With MACE-MPA-0 (machine-learned potential), we obtain for NaLi6BiO6 (R-3m) a bulk modulus B of 87 GPa. Calculations on KLiO8I2 (R-3m) (at a pressure of 2.5 GPa) with DFT (PBEsol) yield an effective mass of electrons of 0.45 mₑ. With DFT (PBEsol), we obtain for indium monophosphide (P-6m2) a calculated E_gap of 0.00 eV. Experiment gives InP (zincblende, F-43m) a band gap of 1.34 eV (300 K, direct). With DFT (PBEsol), we obtain for SnSi3O8 (C2) (uniaxial strain ∥ [010]: +3%, transverse dimensions constant) an effective mass of electrons of 0.77 mₑ. With PET-OMat-S (machine-learned potential), we obtain for Rb4CrPtF12 (R-3m) a bulk modulus B of 16 GPa. With PET-MAD-S 1.6 (machine-learned potential), we obtain for HfW2MoN4 (P-3m1) (-1.2% biaxial strain in the (11-20) plane) a strain energy per atom of 5.877 meV/atom and an average in-plane stress (tensile positive) of -7.352 GPa. With r2SCAN meta-GGA, we obtain for a two-dimensional (2D) nanosheet of cobalt(IV) oxide (uniaxially strained in-plane by +3.2%, normal to a shortest lattice vector) an EA of 7.92 eV. Calculations on AgInW2O8 (P2/c) (-2.4% biaxial strain in the (001) plane) with DFT-LDA yield a calculated direct band gap of 1.860 eV. Experiment gives AgInW2O8 (P2/c) a band gap of 3.12 eV (nanostructure, UV-vis diffuse reflectance). Calculations on palladium diarsenide (Pa-3) with DFT (PBE) (remark: without LO-TO splitting) yield a highest optical phonon frequency at Γ of 249 cm⁻¹. With DFT-LDA, we obtain for Hg2Zn4Se3Te3 (P3m1) a bulk modulus B of 65 GPa. Calculations on lonsdaleite germanium with r2SCAN meta-GGA yield a lowest zone-centre optic mode frequency (negative when imaginary) of 60.33 cm⁻¹. Calculations on HfZrCN (P3m1) with PW91 yield an electronic DOS in a window of about ±0.2 eV centered on the Fermi energy of 0.315 states/eV per atom and a mean Fermi velocity ⟨vF⟩ of 5.107 10⁵ m/s.